Within PET-MAD-S 1.6+D3(BJ) (machine-learned potential), Ba3CaCl8 in Pm-3m is found to have a V/N of 30.4 A^3/atom. OsRuAs4 in P2/m (-1.5% uniaxial strain along [001]) was studied in PBE, where its V/N equals 17.1 A^3/atom. Na2TlBC2 in P-6m2 was studied in PBEsol, where its V/N equals 15.3 A^3/atom. V in Im-3m was studied in r2SCAN, where its V/N equals 13.3 A^3/atom. In experiments on it, the volume is 13.94 Å³/atom (diffraction).